First-principles data

TaMo3W2Al2 (space group I4mm) by optB88-vdW → density of states within about 0.4 eV of the Fermi level 0.926 states/eV per atom, energy of mixing from Ta2WAl and Mo2WAl in the P4/mmm structure 22.52 meV/atom
Mg2STe (110) (space group I-42d), 6.4 Å film by MS1 → ionization energy 5.80 eV
double perovskite SFRO (space group I4/m), strontium-site barium (BaSr), 1 in 6 by DFT-PBEsol (remark: doubtful) → density of states within about 0.4 eV of the Fermi level 0.329 states/eV per atom, spin polarisation near the Fermi level -62.02 %, net spin moment of the cell 9 μB, largest spin moment on one atom 3.535 μB
LaNiCu2 (space group P63/mmc) by DFT-r2SCAN → lattice constant a 4.151 Å, lattice constant c 9.654 Å
SrRa2Po3 (space group P-3m1) by DFT-r2SCAN → lowest optical phonon at the zone centre (negative if imaginary) 40.83 cm⁻¹
Al6Ni (space group R-3) by DFT-r2SCAN → density of states within about 0.4 eV of the Fermi level 0.354 states/eV per atom
Li2SiSe3 (space group Cmc2_1) by DFT-PBEsol → bulk modulus 32 GPa
Fe3Sr3Si2SbO14 (space group P321) by BEEF-vdW (remark: not the ground state) → largest spin moment on one atom 3.950 μB; vs measured: ordered moment 4.31 μB (for Fe, 1.8 K, neutron powder diffraction)